DFT results

When YScN₂ in #123 is calculated with DFT-LDA (remark: without LO-TO splitting), the top optical phonon is 542 cm⁻¹.

We ran PET-OMat-S (machine-learned potential) on BaPd₂Bi₂ in #123 and found that its lowest optical phonon at the zone centre (negative if imaginary) is 11.87 cm⁻¹.

We ran PET-OMAD-S (machine-learned potential) on Cd₂HgS₂Se in #156 (+1.6% equibiaxial strain in (0001)) and found that its lowest optical phonon at the zone centre (negative if imaginary) is 25.00 cm⁻¹.

We ran GW (G0W0 from PBE) on In₂SeS in #164 and found that its calculated smallest direct gap is 1.207 eV.

We ran optB88-vdW on HfTaSi in Ima2 and found that its calculated band gap is 0.00 eV.

We ran PET-OMat-S (machine-learned potential) on a two-dimensional structure of GeSe (biaxial strain ε_∥ = +3%) and found that its lowest optical phonon at the zone centre (negative if imaginary) is 69.54 cm⁻¹.

We ran DFT (PBEsol) on Mg₂HfSnO₆ in #123 and found that its volume is 13.0 Å³ per atom.

We ran optB86b-vdW on WS₂ in #194 (ε_[11-20] = +2.4%, uniaxial) and found that its calculated smallest direct gap is 1.704 eV. Experimentally, unstrained WS2 (P63/mmc) has a smallest direct gap of 1.97 eV (spectroscopic ellipsometry).

When TaHf₂NbGe₄ in #47 is calculated with DFT (PBEsol), the longest distance from Ge to its first shell of neighbours is 3.110 Å.

We ran DFT (PBE) on TaW2Mo2C5 in P3m1 (P3m1 order with 20% unlike pairs) (remark: doubtful: it includes the strain energy of another functional's geometry) and found that its energy relative to the P3m1 order with 7% unlike pairs is 0.397 meV/atom.

When MgLaGa in P-62m (on the lattice of MgGdGa) is calculated with PBEsol+U (remark: doubtful), the density of states within about 0.2 eV of the Fermi level is 0.388 states/eV per atom.

When Mn₂CuCoGe₂ in #187 (ε_[1-100] = +1.6%, uniaxial) is calculated with DFT (PBEsol), the density of states within about 0.2 eV of the Fermi level is 0.726 states/eV per atom, the spin polarisation near the Fermi level is -13.97 % and the largest spin moment on one atom is 2.832 μB.

We ran WC on Mg₂Cd₄S₃Se₃ in #156 (pressure: 6 GPa) and found that its mean electron mass is 0.14 electron masses.

We ran HSE06@PBE on tetragonal HfO₂ and found that its calculated band gap is 6.46 eV. As measured, HfO2 (monoclinic, P21/c) has a band gap of 5.8 eV.

When Cd3SiS in P3m1 is calculated with HSE06 hybrid DFT, the calculated band gap is 0.00 eV.

When InGaAsP in #8 (-2% equibiaxial strain in (010)) is calculated with WC, the energy relative to the unstrained cell is 8.290 meV/atom and the mean in-plane stress, positive in tension is -2.757 GPa.